Calculated properties

* ILi (R-3): HSE06 calculated E_g^dir 5.58 eV, density 2.51 g/cc, energy above the convex hull of competing phases 40 meV/atom [experiment: ILi (Fm-3m): optical gap 5.94 eV (lowest exciton peak); ILi (NaCl structure, Fm-3m): density 4.061 g/cm³ (298 K, X-ray density, X-ray diffraction)]
* CaCd2P2 (P-3m1): HSEsol E_f -0.67 eV/atom
* B6Cr2Eu (Immm): GGA-PBE bulk modulus B_0 220 GPa
* Cs3Bi (Pm-3m): r²SCAN cell volume per atom 115.7 Å3/atom
* B4EuW (Cmmm): r²SCAN maximum local magnetic moment 6.39 Bohr magnetons, saturation magnetisation μ_0M_s 1.08 T, abs((N_↑ − N_↓)/(N_↑ + N_↓)) at E_F 72 %, FM stabilisation energy against the most favourable competing order 19 meV per magnetic atom
* BrCl2Hf (Amm2): r²SCAN+rVV10 net magnetization 0.00 μB/atom
* Ba2YFe3O8 (P4/mmm): r²SCAN net magnetization 0.00 μB/atom
* Cl6CuRb2Sb (Fm-3m): r²SCAN+rVV10 cell volume per atom 26.7 Å3/atom
* NiPt2Zn (P4/mmm): r²SCAN bulk modulus B_0 213 GPa
* BePt2 (Cmcm): r²SCAN density 17.26 g/cc, E_coh per atom 5.57 eV/atom, density of states at the Fermi level 0.384 per eV per atom
* rutile-type CrO2: GGA-PBE E_f -1.90 eV/atom [experiment: formation enthalpy -598 kJ/mol (298 K)]
* CaI3Li (R3c): r²SCAN+rVV10 density 4.06 g/cc, energy above the convex hull of competing phases 25 meV/atom, E_coh per atom 3.27 eV/atom
* BaCd2P2 (Pnnm): GGA-PBE cell volume per atom 28.7 Å3/atom
* NbCoAs (Pnma): r²SCAN maximum local magnetic moment 0.84 Bohr magnetons, saturation magnetisation μ_0M_s 0.23 T, abs((N_↑ − N_↓)/(N_↑ + N_↓)) at E_F 6 %, FM stabilisation energy against the most favourable competing order 23 meV per magnetic atom
* Li2Mn2O5 (P-1): r²SCAN calculated E_g^dir 1.54 eV
* I3RbSc (P6_3/mmc): r²SCAN+rVV10 maximum local magnetic moment 0.41 Bohr magnetons, saturation magnetisation μ_0M_s 0.00 T, FM stabilisation energy against the most favourable competing order -17 meV per magnetic atom